SrFe2Ge2 (I4/mmm) by PBE => formation energy -0.3 eV/atom
KLuCr2O8 (I-4) by r²SCAN => formation energy -2.3 eV/atom
CuFeO2 (Pna21) by r2SCAN+rVV10 => formation energy -1.2 eV/atom [observed: CuFeO2 (R-3m): formation enthalpy = -127.3 kcal/mol (single crystal, 298 K)]
CsBrF6 (P6_3mc) by PBE => formation energy -1.5 eV/atom
monoclinic LiBaPO4 by PBE => formation energy -2.7 eV/atom
TlSbSe2 (P21/m) by r2SCAN+rVV10 => formation energy -0.4 eV/atom
TaNb2Mn3C (Fdd2) by r²SCAN => formation energy -0.3 eV/atom
PuRu2Si2 (I4/mmm) by r²SCAN => formation energy -0.8 eV/atom
OsCl4 (P-31m) by r²SCAN => formation energy -0.6 eV/atom [observed: OsCl4 (phase not stated): formation enthalpy = -60.9 kcal/mol (298 K)]
famatinite InGa3As4 by r²SCAN => formation energy -0.4 eV/atom
BeMnO2 (Pna2_1) by r²SCAN => formation energy -2.4 eV/atom
CdCrF4 (P2_1/c) by r2SCAN+U => formation energy -2.6 eV/atom
KSb(PO4)2 (C2/m) by r²SCAN => formation energy -2.1 eV/atom
Cs3Tl3Cr2Te6 (P-62m) by r²SCAN => formation energy -0.6 eV/atom
Zr2Cu (I4/mcm), spin-unpolarized by r²SCAN => formation energy -0.1 eV/atom [observed: Zr2Cu (I4/mmm): formation enthalpy = -33 kJ/mol (by calorimetry)]
BaSrSnS4 (P2_1/m) by r2SCAN+rVV10 => formation energy -1.7 eV/atom
AlSeI (Pmn2_1) by PBE => formation energy -0.8 eV/atom
LiMgTiOsO6 (R3) by r2SCAN+U => formation energy -2.4 eV/atom
K2BaS2 (P-3m1) by r²SCAN => formation energy -1.7 eV/atom
Mn2PI (P-3m1) by r2SCAN+rVV10 => formation energy -0.6 eV/atom
U2Ta3Si4 (P2_1/c) by PBE => formation energy -0.5 eV/atom
Ca4Mg4Co3H19 (R3) by r²SCAN => formation energy -0.4 eV/atom
PrAlSi (I4_1md) by r²SCAN => formation energy -0.7 eV/atom
LiC2O4(BF4) (Cm) by r²SCAN => formation energy -2.3 eV/atom
Ho2HfO4Br2 (Ccce) by PBE => formation energy -3.1 eV/atom
CoO2 (P-4m2) by r2SCAN+U+rVV10 => formation energy -0.5 eV/atom
MnHfO3 (Pna2_1) by r2SCAN+U => formation energy -3.1 eV/atom
Mn5Co4B3 (Amm2) by r²SCAN => formation energy -0.3 eV/atom
InRhO2(OH)2 (R3m) by r²SCAN => formation energy -1.2 eV/atom
LiCo3Ge2O8 (C2/c) by r2SCAN+U => formation energy -1.7 eV/atom
La2Zn17 (R-3m) by PBE => formation energy -0.3 eV/atom [observed: formation enthalpy = -473.2 kJ/mol (powder, 298 K, solution calorimetry in liquid tin)]
SrPt4B4 (I4/m) by r²SCAN => formation energy -0.5 eV/atom